Compound; Space group; Case; lab value; Theory; Remark; E_vac − EF [eV]
monoclinic Rh₂CoNi₂Al₅; C2/m; (100) face, film thickness 5.9 Å; -; DFT-PBEsol; -; 4.3
TiAl; P-3m1; (10-10) surface, 10.2 Å film; -; DFT-r2SCAN; -; 4.1
Tl2WCl6; Fm-3m; (111) surface, 11.6 Å film; -; r2SCAN+SOC; -; 4.6
YN; -; thin (001)-oriented layer, ~7 Å thick, outermost Y replaced by In; -; HSE03; doubtful: this k-mesh is coarse for a metal; 5.1
monoclinic ScB₂N₃; C2/m; (100) face, film thickness 15.9 Å; -; DFT (LDA); -; 4.8
MoCo2B4; -; (001) film, about 12 Å thick, with Mn for the outermost Co; -; DFT-PBEsol; -; 4.6
tetragonal Y₃Al₂; P4₂/mnm; (100) face, film thickness 8.2 Å; -; DFT-PBE; -; 3.3
trigonal ZrSeTe; P3m1; atomically thin sheet, 3 ML; -; DFT-PBEsol; doubtful; 5.1
ordered FeSe₀.₂₅S₀.₇₅; -; atomically thin sheet; -; DFT-PBE; doubtful; 4.6
tetragonal YNi₂B₂C; I4/mmm; (100) face, film thickness 5.3 Å; -; DFT-r2SCAN; -; 4.1
orthorhombic VCrAs₂; Pmc2₁; (010) face, film thickness 6.2 Å; -; DFT-r2SCAN; -; 3.4
orthorhombic InGaS₂Te; Imm2; (010) face, film thickness 11.2 Å; -; DFT-r2SCAN; doubtful: the cell's symmetry or starting geometry may have kept it from a lower structure; 5.6
NbP; I41md; (110) surface, 3.5 Å film; -; DFT-HSE06; -; 4.1
rhombohedral MgZr; R3̄m; (112̄0) face, film thickness 9.1 Å; -; optB88-vdW; -; 3.5
W₂MoSi₆; -; thin (001)-oriented layer, thickness ≈ 10 Å, indexed as {100} in the underlying tetragonal cell; -; DFT-r2SCAN; -; 5.0
face-centered cubic Ni; -; (111) face, film thickness 10.0 Å; work function 5.35 eV (fcc, (111) face); PW91; -; 5.1
monoclinic ordered PtS₀.₅SeTe₀.₅; Cm; (010) face, film thickness 5.7 Å; -; DFT-r2SCAN; -; 5.3
tetragonal CoNiSi₄; P4/mmm; (101) face, film thickness 9.3 Å; -; PW91; -; 5.1
cubic ZrPtSn; F4̄3m; (110) face, film thickness 9.1 Å; -; DFT-r2SCAN; -; 4.1
monoclinic ordered Pt₂Ge₀.₅Si₀.₅; C2/m; (010) face, film thickness 6.0 Å; -; DFT-PBE; -; 4.9
orthorhombic PdNiSi₂; Pmmn; (010) face, film thickness 8.2 Å; -; DFT-PBEsol; -; 4.9
LaCoSi; -; thin (100)-oriented layer, approximately 8 Å thick, indexed in the unit cell of the ordered structure; -; DFT (LDA); -; 3.3
orthorhombic Mn₂GaB; Pmn2₁; (010) face, film thickness 6.5 Å; -; DFT-PBEsol; -; 4.5
tetragonal AuTlSe₂; I4̄m2; (100) face, film thickness 3.7 Å; -; DFT-PBEsol; doubtful: the cells may differ in a second way, such as a distortion that only some of them made, so their differences needn't come from the stated change; 5.4
monoclinic In₄Sn; C2/m; (010) face, film thickness 7.1 Å; -; DFT (LDA); -; 4.2
Ti; P6/mmm; (0001) surface, 9.3 Å film; Ti (P63/mmc): work function 4.6 eV ((0001) face); DFT-PBEsol; -; 3.4
rhombohedral CSi₃; R3m; (112̄0) face, film thickness 10.0 Å; -; DFT-PBE; -; 4.6
rhombohedral Sc₂CO; R3̄m; (101̄0) face, film thickness 4.6 Å; -; DFT-PBEsol; -; 3.8
rhombohedral FePd; R3̄m; (112̄0) face, film thickness 4.0 Å; -; DFT-PBEsol; -; 4.7
trigonal WMo₂; P3̄m1; (0001) face, film thickness 10.9 Å; -; r2SCAN+rVV10; -; 4.1
tetragonal PtCu₂; I4/mmm; (100) face, film thickness 4.1 Å; -; DFT-PBE; -; 4.9
ordered PtGe₀.₅Si₀.₅; -; thin (100)-oriented layer, thickness ≈ 8 Å, indexed as {110} in the underlying tetragonal cell, Pd substituted for the outermost Ge; -; DFT-PBE; -; 5.0